* hexagonal SrCuSi (space group P63/mmc): r²SCAN V/N 22.6 Å3/atom
* rhombohedral rubidium bromate (space group R3m): r2SCAN+rVV10 V/N 17.2 Å3/atom
* tetragonal Li2BaS2 (space group I4/mmm): r2SCAN+rVV10 V/N 20.0 Å3/atom
* hexagonal BeWN2 (space group P-6m2): r²SCAN V/N 10.3 Å3/atom
* TaW2Te6 (space group Cm): vdW-DF-cx V/N 25.0 Å3/atom
* hexagonal ThBeB (space group P-6m2): r²SCAN V/N 15.6 Å3/atom
* K2Li4Te5 (space group Immm): r²SCAN V/N 28.9 Å3/atom
* SrPdP (space group P63/mmc): r²SCAN V/N 22.0 Å3/atom
* Cs2Ti3O7 (space group P-421m): r2SCAN+rVV10 V/N 19.4 Å3/atom
* hexagonal Hf2InB2 (space group P-6m2): r²SCAN V/N 14.7 Å3/atom
* hexagonal La2CuAgI (space group P-6m2): r2SCAN+rVV10 V/N 29.0 Å3/atom
* LiBaRhF6 (space group P312): r²SCAN V/N 15.2 Å3/atom
* orthorhombic ordered Mg0.75Zn0.25O (space group Cmmm): HSE06 V/N 9.4 Å3/atom
* tetragonal lanthanum nickel manganese oxide (space group I4/m): r2SCAN+U V/N 11.6 Å3/atom
* hexagonal ordered PtSe0.5S1.5 (space group P63mc): r2SCAN+rVV10 V/N 20.0 Å3/atom
* LiThPd2As2 (space group P63/mmc): r²SCAN V/N 18.2 Å3/atom
* TaSbS2 (space group P-6m2): r²SCAN V/N 20.9 Å3/atom
* rhombohedral Sr3YRhO6 (space group R-3c): r²SCAN V/N 14.2 Å3/atom
* monoclinic Li2B2C (space group Cm): r2SCAN+rVV10 V/N 9.3 Å3/atom
* 1T-zirconium(IV) selenide: r2SCAN+D4 V/N 26.1 Å3/atom
* HfNbCAs (space group P-3m1): r²SCAN V/N 15.0 Å3/atom
* monoclinic AgCrGeS4 (space group P2/m): r²SCAN V/N 20.9 Å3/atom
* KLiO (space group Cmce): r²SCAN V/N 15.9 Å3/atom
* tetragonal mercury dibromide (space group P42/nmc): HSE06+D3 V/N 32.0 Å3/atom; vs experimental value: HgBr2 (Cmc21): volume = 32.73 Å³/atom (diffraction)